Computed values

According to hybrid DFT (HSE06), the Ti-Mo-Rh compound Ti3Mo2Rh (P4/mmm) (remark: doubtful: it includes the strain energy of another functional's geometry) has a formation energy of -0.37 eV/atom.

At the hybrid DFT (HSE06) level, ordered MgSe0.5Te0.5 (I-42d) (under biaxial strain of +1.5% in the (100) plane, other dimensions fixed) shows a computed band gap of 3.09 eV.

At the DFT (PBEsol) level, fcc Ir (Fm-3m) shows a phonon-limited resistivity at 300 K of 4.3 μΩ cm. Measurements on it find a resistivity of 5.1 μΩ cm (fcc, 293 K).

According to rev-vdW-DF2, V2Se (vanadium selenide) (P4/nmm) has a formation energy of -0.45 eV/atom.

According to PBEsol+DMFT, CaCuMnGe2 (calcium copper manganese germanide) (I-4m2) has a computed band gap of 0.00 eV.

According to PET-MAD-S 1.6 (machine-learned potential), CdZn3Te3S (Amm2) has a transverse speed of sound in a polycrystal of 1.949 km/s and an elastic Debye temperature of 214.7 K.

According to Stillinger-Weber (force field), HgCdS2 (Cm) (remark: without LO-TO splitting) has a highest zone-center phonon frequency of 370 cm-1.

At the DFT (PBEsol) level, ordered Sn0.1Ge0.3Si0.6 (R3m) shows a volume of 22.1 Å³/atom.

According to DFT (PBEsol), GaAlBAs3 (P3m1) (at p = 5 GPa) has a computed band gap of 0.39 eV.

At the DFT (LDA) level, ordered Ga0.4Al0.6As (Cm) (remark: doubtful) shows a mean electron effective mass of 0.08 m_e.

According to DFT (r2SCAN), TaNbAl6 (P4/mmm) (on the lattice of TaNbW6) has a mean distance to the nearest neighbour of 2.764 Å and a mean distance from the Al site to its 8 nearest neighbours of 2.767 Å.

At the hybrid DFT (HSE06) level, SrCaSc4O8 (strontium calcium scandium oxide) (F-43m) shows a computed band gap of 5.43 eV.

According to GW (G₀W₀@HSE06), Sn3SSe5 (R3) has a computed band gap of 1.67 eV. In the lab, Sn3SSe5 (alloy, P-3m1) shows an optical gap of 1.41 eV (300 K, piezoreflectance).

At the DFT (PBEsol) level, the Ti-Mn-Rh-Sn compound TiMnRhSn (F-43m) shows a bulk modulus of 204 GPa.

At the HISS level, Be2SnGeSb2As2 (C2) shows a mean electron effective mass of 0.19 m_e.

According to hybrid DFT (HSE06), Sn3HgPb2S6 (tin mercury lead sulfide) (P-31m) has a density of states within about 0.4 eV of the Fermi level of 0.125 states/eV per atom and a highest zone-centre vibration of the computed cell of 225.2 cm⁻¹.

At the DFT (PBEsol) level, Ge6SSe4Te (P3m1) (remark: doubtful: the gap is so narrow that the bands may be inverted) shows a hole mass (harmonic mean over directions) of 0.331 m_e.

At the SCAN level, AuAlSe2 (gold aluminum selenide) (R-3m) shows a computed band gap of 1.35 eV.

At the M06 level, Na2Mg2PSb (P4mm) shows a computed band gap of 2.53 eV.

According to hybrid DFT (HSE06), AuSiP2 (P-4m2) (remark: doubtful: it includes the strain energy of another functional's geometry) has a formation energy of -0.07 eV/atom.

According to DFT (r2SCAN), Zn4RhNi (I4/mmm) has a density of 7.484 g/cm³, a mean distance to the nearest neighbour of 2.484 Å, a lattice constant a of 5.894 Å, a lattice constant c of 5.405 Å and a mean distance from the Zn site to its 4 nearest neighbours of 2.484 Å.

According to PET-OMat-S (machine-learned potential), AgHgInS3 (silver mercury indium sulfide) (Cm) has a lowest optical phonon at the zone centre (negative if imaginary) of 25.14 cm⁻¹.

At the DFT (r2SCAN) level, Ti2Pt2GeSn (R3m) shows a volume of 18.7 Å³/atom.

According to DFT (r2SCAN), Sc2AlN3 (scandium aluminum nitride) (Pmmm) has a lowest optical phonon at the zone centre (negative if imaginary) of -60.89 cm⁻¹.